Simulation summary

| Compound | Space group | System | Method | Remark | Result | experiment |
|---|---|---|---|---|---|---|
| Hf2TaNbSiGe | C2/c | - | r2SCAN meta-GGA | - | density of states within about 0.4 eV of the Fermi level 0.446 states/eV per atom; highest zone-centre vibration of the computed cell 360.9 cm⁻¹; energy of mixing from Hf2TaNbGe2 and Hf2TaNbSi2 in the Immm structure 0.304 meV/atom | - |
| Cd3Hg2Se5 | R3m | +1% biaxial strain in the (10-10) plane, other dimensions held | r2SCAN meta-GGA | without LO-TO splitting | top optical phonon 187 cm-1 | - |
| Li2MgZnSb2 | P-4m2 | - | DFT (PBEsol) | - | volume 22.4 Å³/atom | - |
| Sr2TaNbF14 | Pm | - | r2SCAN meta-GGA | - | static permittivity 8.5 | - |
| NbF4 | I4/mmm | +2% uniaxial strain along [100] | r2SCAN+rVV10 | without LO-TO splitting | top optical phonon 644 cm-1 | - |
| Li2Ga2SeS3 | C2 | - | DFT (PBEsol) | - | energy of formation -1.01 eV/atom | - |
| InS | Pnnm | -1% biaxial strain in the (100) plane | optB88-vdW | - | volume 24.6 Å³/atom | unstrained InS (Pnnm): volume = 23.29 Å³/atom (diffraction) |
| FePd2Cu | P4/mmm | - | EAM (force field) | - | bulk modulus 165 GPa | - |
| LaAuS2 | C2/m | - | r2SCAN meta-GGA | - | mean electron mass 0.45 m_e | - |
| GaAl3AsSb3 | R3m | - | r2SCAN+SOC | - | computed band gap 0.41 eV | - |
| MgCl2 | I-42d | - | HSE06 hybrid DFT | - | computed band gap 6.76 eV | MgCl2 (R-3m): band gap = 9.2 eV |
| ZrTiAg | P4/mmm | - | DFT (PBEsol) | - | elastic constant C33 143.3 GPa; elastic constant C44 71.55 GPa; Drude plasma energy (mean over directions) 3.279 eV; Drude plasma energy (in the basal plane) 3.082 eV; Drude plasma energy (along c) 3.641 eV; resistivity times mean free path, ρλ (mean over directions) 16.92 10⁻¹⁶ Ω m² | - |
| AlGaTe5 | I-4 | - | HSE06 hybrid DFT | - | volume 32.7 Å³/atom | - |
| YZn2Al2 | Fmmm | - | MACE-MPA-0 (machine-learned potential) | - | highest zone-centre vibration of the computed cell 287.5 cm⁻¹ | - |
| Mg2Co3Ga | R-3m | +2% biaxial strain in the (0001) plane | r2SCAN meta-GGA | - | lattice constant a 4.994 Å; lattice constant c 11.97 Å; density 5.684 g/cm³; mean distance to the nearest neighbour 2.604 Å; shortest distance from Ga to its first shell of neighbours 2.462 Å; longest distance from Ga to its first shell of neighbours 2.462 Å | - |
| PdPt3Zn4 | P4/mmm | - | HSE06 hybrid DFT | without LO-TO splitting | top optical phonon 213 cm-1 | - |
| Mg2BeS3 | Cc | +1.5% shear strain between [010] and [001] | r2SCAN meta-GGA | - | static permittivity 6.9 | - |
| Pd3Si | Pm-3m | on the lattice of Ni3Si | r2SCAN meta-GGA | - | lowest optical phonon at the zone centre (negative if imaginary) 234.7 cm⁻¹ | - |
| Cu2CdVS2Se2 | Fmm2 | - | DFT (PBEsol) | without LO-TO splitting | top optical phonon 408 cm-1 | - |
| Cs4AuHCl2 | P2/m | - | PET-MAD-S 1.6 (machine-learned potential) | - | shear modulus (Hill average) 6.52 GPa; Young's modulus (Hill average) 16.47 GPa; Poisson's ratio (Hill average) 0.262; longitudinal speed of sound in a polycrystal 2.253 km/s; transverse speed of sound in a polycrystal 1.279 km/s; elastic Debye temperature 122.1 K | - |
| Zr2As | I4/mmm | -2% uniaxial strain along [001] | DFT-LDA | - | density of states within about 0.2 eV of the Fermi level 0.621 states/eV per atom | - |
| Sr2Ga3Al5 | P-4m2 | - | PET-MAD-S 1.6 (machine-learned potential) | without LO-TO splitting | top optical phonon 350 cm-1 | - |
| PtZn2Cu | Cmmm | - | r2SCAN meta-GGA | - | phonon-limited resistivity at 300 K 8.2 μΩ cm | - |
| SrMgAg2Si2 | P-3m1 | - | r2SCAN meta-GGA | - | phonon-limited resistivity at 300 K 21.9 μΩ cm | - |